Crystal	Symmetry	Case	Functional	Remark	Result	lab value
monoclinic germane (GeH₄)	C2/c, No. 15	at 2 GPa	r2SCAN+D3(BJ)	-	directionally averaged hole effective mass (harmonic mean) 0.874 m₀	-
orthorhombic SnCdSSe	Pmmn, No. 59	-	PET-OMat-S (machine-learned potential)	-	enthalpy of formation -0.45 eV/atom	-
monoclinic C₆H₄BCl₃N₂Se	C2/m, No. 12	at 4.5 GPa	HISS	doubtful	directionally averaged hole effective mass (harmonic mean) 1.536 m₀	-
tetragonal Ca₂AuCu₄As₃	P-4m2, No. 115	-	optB88-vdW	-	average DOS within approximately ±0.2 eV of the Fermi level 0.323 states/eV per atom	-
cubic Ni₃Ag	Pm-3m, No. 221	-	r2SCAN+SOC	doubtful	average DOS within approximately ±0.2 eV of the Fermi level 1.004 states/eV per atom	-
tetragonal Li₂RaSiSe₄	I-42m, No. 121	-	MS0	-	computed bandgap energy 2.75 eV	-
TiV3Mo8	P-4m2	-	PET-OMat-S (machine-learned potential)	-	elastic constant C44 58.29 GPa; ν_VRH 0.384; polycrystalline longitudinal sound velocity 5.633 km s⁻¹; polycrystalline shear wave velocity 2.441 km s⁻¹; Debye temperature Θ_D from the average sound velocity 322.9 K	-
hexagonal molybdenum disulfide (MoS₂)	P6₃mc, No. 186	-	HSE06	-	computed bandgap energy 0.00 eV	-
orthorhombic WGeO₄	Pnna, No. 52	+2% biaxial strain in the (001) plane	r²SCAN	-	volume per atom 13.5 Å^3/atom	-
trigonal HfNb₂Si₂C₅	P3m1, No. 156	-	PET-OMat-S (machine-learned potential)	-	enthalpy of formation 0.06 eV/atom	-
hexagonal ZrMoS₂Te₂	P-6m2, No. 187	-	r2SCAN+rVV10	-	volume per atom 22.6 Å^3/atom	-
orthorhombic BeCd₂SSe₂	Imm2, No. 44	-	PET-OMAD-S (machine-learned potential)	-	volume per atom 22.8 Å^3/atom	-
orthorhombic SrCaZnP₂	Cmc2₁, No. 36	-	vdW-DF	-	m_e* 0.34 m₀	-
monoclinic Mg₄CdSnS₆	P2/m, No. 10	on the lattice of Mg4CdZnS6	r²SCAN	-	m_e* 0.33 m₀	-
In5AlP6	Pm	+0.75% biaxial strain in the (010) plane	HSE06	-	maximum first-shell bond length around indium 2.604 Å; ε_zz (z normal to the (010) plane) -0.479 %	-
TaMoCN	P3m1	+1% biaxial strain in the (0001) plane	r²SCAN	-	ε_zz (z normal to the (0001) plane) -0.454 %	-
Hf3Zr2N4	C2/m	-	rev-vdW-DF2	-	average DOS within approximately ±0.2 eV of the Fermi level 0.366 states/eV per atom	-
Co3Ni4	R3	+3% shear strain between [1-100] and [0001]	OFR2	-	average DOS within approximately ±0.2 eV of the Fermi level 1.075 states/eV per atom; spin polarisation near the Fermi level -72.10 %; largest local magnetic moment (spin contribution) 1.705 μB	-
cubic Rb₂LiAsF₆	Fm-3m, No. 225	-3.6% uniaxial strain along [001]	r²SCAN	-	directionally averaged hole effective mass (harmonic mean) 2.322 m₀; energy difference ΔE with respect to the unstrained lattice 2.557 meV/atom; stress along the uniaxial loading direction (positive for tension) -1.657 GPa	-
tetragonal MoPt₃Si₂	P4/mmm, No. 123	-	PBEsol	-	enthalpy of formation -0.28 eV/atom	-
rhombohedral Be₂Cd₃S₄Te	R3m, No. 160	-	r²SCAN	-	enthalpy of formation -0.72 eV/atom	-
NiLiAs	F-43m	-	PET-OMat-S (machine-learned potential)	-	frequency of the lowest Γ-point optical mode (negative values denote imaginary frequencies) 210.6 1/cm	-
trigonal LuHBrI	P-3m1, No. 164	P-3m1 order with 10% unlike pairs	LDA	-	computed bandgap energy 2.99 eV	-
monoclinic lead thiosilicate (Pb₂SiS₄)	P2₁/m, No. 11	-	optB88-vdW	-	volume per atom 25.1 Å^3/atom	Pb2SiS4 (P21/c): volume 24.43 Å³/atom (diffraction)